Computed values

cubic Ca3AsN by DFT (r2SCAN) → average volume per atom 21.3 Å³ per atom; vs measured: Ca3AsN (Pnma): volume 21.54 Å³/atom (diffraction)
cubic AuCdSb (No. 216) by DFT (r2SCAN) → average volume per atom 24.0 Å³ per atom
trigonal Na7S2Cl3 (No. 156) by r2SCAN+rVV10 → average volume per atom 24.8 Å³ per atom
hexagonal CuAsTe2 (No. 186) by DFT-PBE → average volume per atom 26.3 Å³ per atom
tetragonal CaPtH2 (No. 123) by DFT (r2SCAN) → average volume per atom 12.0 Å³ per atom
orthorhombic Cs3Ag2Pb2Cl9 (No. 64) by DFT (r2SCAN) → average volume per atom 33.1 Å³ per atom
tetragonal Cu2CrSnS4 (No. 121) by r2SCAN+rVV10 → average volume per atom 19.9 Å³ per atom
orthorhombic K2ZrO3 (No. 63) by DFT (r2SCAN) → average volume per atom 17.9 Å³ per atom; vs measured: K2ZrO3 (Pnma): volume 18.20 Å³/atom (diffraction)
hexagonal LaAu2Cd3 (No. 191) by DFT (r2SCAN) → average volume per atom 22.7 Å³ per atom
orthorhombic PdPtSe2 (No. 47) by DFT (r2SCAN) → average volume per atom 21.8 Å³ per atom
monoclinic WI4F2 (No. 12), no spin by rev-vdW-DF2 → average volume per atom 29.9 Å³ per atom
rhombohedral PdTe (No. 166) by r2SCAN+rVV10 → average volume per atom 22.6 Å³ per atom; vs measured: PdTe (P63/mmc): volume 21.17 Å³/atom (diffraction)